Calculated properties

Formula, Symmetry, Functional, Remark, Result, expt.
Sc6Se2Te7, C2/m, PET-OMat-S+D3(BJ) (machine-learned potential), -, shear modulus (VRH average) 21.49 GPa; Young's modulus E in the Hill approximation 52.78 GPa; isotropic Poisson ratio (VRH) 0.228, -
hexagonal TiNbAlC, "P-6m2, No. 187", PET-OMAD-S (machine-learned potential), -, shear modulus (VRH average) 105.2 GPa; Young's modulus E in the Hill approximation 254.6 GPa; elastic constant C11 280.8 GPa; elastic constant C12 77.07 GPa; elastic constant C13 81.90 GPa; elastic constant C33 271.9 GPa, -
orthorhombic CdHgSSe, "Pmm2, No. 25", GGA-PBE, -, shear modulus (VRH average) 15.04 GPa; Young's modulus E in the Hill approximation 40.81 GPa; isotropic Poisson ratio (VRH) 0.357; longitudinal wave speed cL in a polycrystal 3.294 km s⁻¹; polycrystalline shear wave velocity 1.554 km s⁻¹; elastic Debye temperature θD 170.9 K, -
TaNb3As2P2, Cm, MACE-MPA-0 (machine-learned potential), -, shear modulus (VRH average) 107.4 GPa; Young's modulus E in the Hill approximation 272.6 GPa, -
orthorhombic InBPSb, "Pmm2, No. 25", PET-MAD-S 1.6 (machine-learned potential), -, shear modulus (VRH average) 15.46 GPa; Young's modulus E in the Hill approximation 43.09 GPa, -
rhombohedral BaCaTi2O6, "R3m, No. 160", rigid-ion Morse (force field), doubtful, shear modulus (VRH average) 95.30 GPa; Young's modulus E in the Hill approximation 240.5 GPa; elastic constant C11 251.3 GPa; elastic constant C12 126.8 GPa; elastic constant C44 126.7 GPa; isotropic Poisson ratio (VRH) 0.262, -
orthorhombic tridymite (SiO2), "C2221, No. 20", non-SCC DFTB (tight binding), -, shear modulus (VRH average) 27.78 GPa; Young's modulus E in the Hill approximation 56.14 GPa, "SiO2 (amorphous, fused quartz): Young's modulus = 73 GPa; SiO2 (amorphous, glass): shear modulus = 31 GPa"
rhombohedral HgCdSTe, "R3m, No. 160", Stillinger-Weber (force field), -, shear modulus (VRH average) 21.06 GPa; Young's modulus E in the Hill approximation 55.09 GPa; elastic constant C11 71.47 GPa; elastic constant C12 30.68 GPa; elastic constant C13 34.75 GPa; elastic constant C33 91.52 GPa, -
TiAgAl, P3m1, r²SCAN, -, shear modulus (VRH average) 44.76 GPa; Young's modulus E in the Hill approximation 118.1 GPa; elastic constant C11 186.1 GPa; elastic constant C12 69.30 GPa; elastic constant C13 65.16 GPa; elastic constant C33 206.3 GPa, -
trigonal InGa2NAs2, "P3m1, No. 156", PET-OMat-S (machine-learned potential), -, shear modulus (VRH average) 15.66 GPa; Young's modulus E in the Hill approximation 43.39 GPa; elastic constant C11 71.59 GPa; elastic constant C12 60.23 GPa; elastic constant C13 42.38 GPa; elastic constant C33 145.0 GPa, -
NbTiV2Si4, Pmmm, PET-MAD-S 1.6 (machine-learned potential), -, shear modulus (VRH average) 64.34 GPa; Young's modulus E in the Hill approximation 168.2 GPa, -
rhombohedral HgCdSeTe, "R3m, No. 160", PET-MAD-S 1.6 (machine-learned potential), -, shear modulus (VRH average) 12.35 GPa; Young's modulus E in the Hill approximation 33.77 GPa; elastic constant C11 62.94 GPa; elastic constant C12 32.65 GPa; elastic constant C13 31.29 GPa; elastic constant C33 63.26 GPa, -
TaW2Nb2, I4/mmm, MACE-MPA-0 (machine-learned potential), -, shear modulus (VRH average) 66.91 GPa; Young's modulus E in the Hill approximation 184.4 GPa; elastic constant C11 423.3 GPa; elastic constant C12 167.2 GPa; elastic constant C13 164.3 GPa; elastic constant C33 426.5 GPa, -
calcite-type ScBO3, -, PET-OMat-S (machine-learned potential), -, shear modulus (VRH average) 77.86 GPa; Young's modulus E in the Hill approximation 200.6 GPa; elastic constant C11 322.6 GPa; elastic constant C12 118.9 GPa; elastic constant C13 98.21 GPa; elastic constant C33 193.9 GPa, -
L12 Ni3Fe, -, MACE-MPA-0 (machine-learned potential), -, shear modulus (VRH average) 103.2 GPa; Young's modulus E in the Hill approximation 266.4 GPa; elastic constant C11 307.7 GPa; elastic constant C12 164.3 GPa; elastic constant C44 131.7 GPa, "C11 = 250.8 GPa (rectangular parallelepiped resonance), C12 = 148 GPa (298 K), C44 = 124 GPa (298 K)"
monoclinic Mg2GeSnO6, "Cc, No. 9", SevenNet-l3i5+D3(BJ) (machine-learned potential), -, shear modulus (VRH average) 36.74 GPa; Young's modulus E in the Hill approximation 96.85 GPa; isotropic Poisson ratio (VRH) 0.318; longitudinal wave speed cL in a polycrystal 5.642 km s⁻¹; polycrystalline shear wave velocity 2.913 km s⁻¹; elastic Debye temperature θD 414.2 K, -